We ran HSE06+D3 on osmium monosilicide (space group F$\bar{4}$3m) and found that its volume is 18.1 Å³/atom. In experiments on OsSi (P213), the volume is 13.22 Å³/atom (diffraction).
When Ca$_{2}$O (space group P4$_{2}$/mnm) is calculated with DFT-r2SCAN, the volume is 20.7 Å³/atom.
When orthorhombic lanthanum vanadite is calculated with r2SCAN+U, the volume is 12.1 Å³/atom. Experiment gives it a volume of 12.08 Å³/atom (diffraction).
When Sc$_{2}$MgNi (space group F$\bar{4}$3m) is calculated with DFT-r2SCAN, the volume is 18.0 Å³/atom.
When Fe$_{2}$Ga$_{3}$N$_{5}$ (space group Cmc2$_{1}$) is calculated with DFT-r2SCAN, the volume is 11.4 Å³/atom.
We ran DFT-r2SCAN on AlSi$_{8}$As (space group R3m) and found that its volume is 20.8 Å³/atom.
When Ta$_{9}$Nb$_{4}$O$_{10}$ (space group P4/mmm) is calculated with DFT-r2SCAN, the volume is 13.1 Å³/atom.
When Ag$_{2}$PdO$_{3}$ (space group Imma) is calculated with DFT-r2SCAN, the volume is 16.9 Å³/atom.
When MgCdI4 (space group R-3m) is calculated with HSE06+D3, the volume is 33.2 Å³/atom.
When NaHf$_{4}$Al$_{4}$C$_{7}$ (space group P$\bar{3}$m1) is calculated with DFT-r2SCAN, the volume is 12.4 Å³/atom.
We ran r2SCAN+rVV10 on KAsS$_{2}$ (space group Cc) and found that its volume is 27.3 Å³/atom.
When FeNi$_{2}$Cu (space group P4/mmm) is calculated with DFT-r2SCAN, the volume is 11.1 Å³/atom.